Computed values

formula & symmetry & case & functional & volume [Å³/atom] & observed \\
\hline
cobalt(II) niobate (CoNb$_2$O$_6$) & P4$_2$/mnm & - & r2SCAN+rVV10 & 11.3 & CoNb2O6 (Pbcn): volume 11.32 Å³/atom (diffraction) \\
NbCoRu & Ama2 & no spin & r2SCAN & 13.9 & - \\